Simulation summary

TiO2 (titania) [#154]; PET-MAD-S 1.6 (machine-learned potential); volume 20 Å3/atom; vs experiment: TiO2 (P42/mnm): volume 10.41 Å³/atom (diffraction)
Ge3N4 (germanium(IV) nitride) [#159]; PBE; effective mass of electrons 0.26 m_e
rutile GeO2 [P42/mnm], -0.8% biaxial strain in the (001) plane; rigid-ion Morse (force field); volume 9 Å3/atom; vs experiment: unstrained GeO2 (P42/mnm): volume 9.20 Å³/atom (diffraction)
LuNi2B2C (lutetium nickel borocarbide) [#139], biaxially strained by +3% in the (001) plane; CHGNet 0.3.0 (machine-learned potential); volume 11 Å3/atom
Sr2LaTaAs4 [#12]; PBE; theoretical band gap 0.0 eV
Ag2CuSn [#31], biaxially strained by -0.5% in the (001) plane; PET-MAD-S 1.6 (machine-learned potential); volume 17 Å3/atom
TaNb2N3 [#8], +3% biaxial strain parallel to (001), zero out-of-plane strain; PBE; average nearest-neighbor distance 2.239 Å; shortest N–X distance (X in the first shell) 2.222 Å; d_max from N to its first coordination shell 2.306 Å
In2AlP2As [#44], lattice fixed to that of In2GaP2As; PBEsol+D3; theoretical lowest direct band-gap energy E_dir 1.074 eV